DFT results

Task: estimate the GGA-PBE result for the TaNb2C3(10-10) surface [P-3m1] (11.0 Å thick film).
Answer: density of states within about 0.2 eV of the Fermi energy 0.386 states/eV per atom

Task: estimate the GGA-PBE result for CaCO [I4mm].
Answer: density of states within about 0.2 eV of the Fermi energy 0.465 states/eV per atom and average Fermi velocity 4.567 10⁵ m/s

Q: What does RPBE give for the lithium arsenide(111) surface [Pm-3m] (9.1 Å thick film)?
A: The density of states within about 0.2 eV of the Fermi energy is 0.400 states/eV per atom.

Q: What does GGA-PBEsol give for the PtSeTe(11-20) surface [P3m1] (9.8 Å thick film)?
A: The density of states within about 0.2 eV of the Fermi energy is 0.385 states/eV per atom.

Task: estimate the LDA result for a (10-10) thin film of ferrous selenide (thickness ~10 Å, S replacing the outermost Se atoms).
Answer: density of states within about 0.2 eV of the Fermi energy 1.266 states/eV per atom, spin polarization ratio near the Fermi energy -41.51 % and maximum site-projected spin moment 2.390 μB

Q: What does vdW-DF give for the TaMoN2(10-10) surface [P-3m1] (7.5 Å thick film)?
A: The density of states within about 0.2 eV of the Fermi energy is 0.453 states/eV per atom.

Q: What does vdW-DF-C09 give for GeSb2Se4 [R-3m] (remark: doubtful)?
A: The density of states within about 0.2 eV of the Fermi energy is 0.339 states/eV per atom.

Q: What does GGA-PBEsol give for the NbMoN2(11-20) surface [P-6m2] (7.3 Å thick film)?
A: The density of states within about 0.2 eV of the Fermi energy is 0.411 states/eV per atom.

Q: What does revPBE give for a 2D sheet of TaSTe [R3m] (layer count 3)?
A: The density of states within about 0.2 eV of the Fermi energy is 0.980 states/eV per atom.

Task: estimate the r²SCAN result for a (11-20) thin film of CaAlSi (thickness ≈ 10 Å, indices referred to the ordered cell, Mg substituted for the outermost Ca).
Answer: density of states within about 0.2 eV of the Fermi energy 0.427 states/eV per atom

Task: estimate the GGA-PBE result for TiNiSi4 [R-3m].
Answer: density of states within about 0.2 eV of the Fermi energy 0.361 states/eV per atom

Q: What does LDA give for the B1 indium(III) nitride(001) surface (7.0 Å thick film)?
A: The density of states within about 0.2 eV of the Fermi energy is 0.198 states/eV per atom.

Q: What does r²SCAN give for the α-molybdenum diboride(10-11) surface [P6/mmm] (6.1 Å thick film)?
A: The density of states within about 0.2 eV of the Fermi energy is 0.364 states/eV per atom.

Task: estimate the GGA-PBEsol result for the distrontium cuprate(010) surface [Immm] (3.9 Å thick film).
Answer: density of states within about 0.2 eV of the Fermi energy 0.665 states/eV per atom

Task: estimate the r²SCAN result for FeSn2 [I4/mcm] (remark: not the ground state).
Answer: density of states within about 0.2 eV of the Fermi energy 0.432 states/eV per atom, spin polarization ratio near the Fermi energy -6.99 % and maximum site-projected spin moment 2.140 μB
In the lab, FeSn2 (I4/mcm) shows an ordered moment of 1.7 μB (for Fe, 5 K, magnetic structure in MAGNDATA).

Task: estimate the GGA-PBEsol result for NbAl [P-6m2].
Answer: density of states within about 0.2 eV of the Fermi energy 0.682 states/eV per atom and average Fermi velocity 4.759 10⁵ m/s

Task: estimate the GGA-PBEsol result for the Ca2Y2CAs2(11-20) surface [P-6m2] (6.2 Å thick film).
Answer: density of states within about 0.2 eV of the Fermi energy 0.649 states/eV per atom

Q: What does GGA-PBE give for the orthorhombic nickel monosilicide(001) surface [Pnma] (8.5 Å thick film)?
A: The density of states within about 0.2 eV of the Fermi energy is 0.529 states/eV per atom.

Q: What does GGA-PBEsol give for the platinum dibismuthide(100) surface [I4/mmm] (8.5 Å thick film)?
A: The density of states within about 0.2 eV of the Fermi energy is 0.491 states/eV per atom.

Task: estimate the GGA-PBEsol result for a (110) thin film of YPtCd (with a thickness of about 8 Å).
Answer: density of states within about 0.2 eV of the Fermi energy 0.642 states/eV per atom

Task: estimate the GGA-PBEsol result for the B2 RuTi(110) surface (6.5 Å thick film).
Answer: density of states within about 0.2 eV of the Fermi energy 0.775 states/eV per atom

Q: What does r²SCAN give for Cu2TlSe2 [I4/mmm]?
A: The density of states within about 0.2 eV of the Fermi energy is 0.464 states/eV per atom.

Task: estimate the r²SCAN result for the (311) surface of Mg [Fm-3m] (9.5 Å film).
Answer: density of states within about 0.2 eV of the Fermi energy 0.486 states/eV per atom

Q: What does GGA-PBE give for WGeSi [P4/nmm]?
A: The density of states within about 0.2 eV of the Fermi energy is 0.168 states/eV per atom.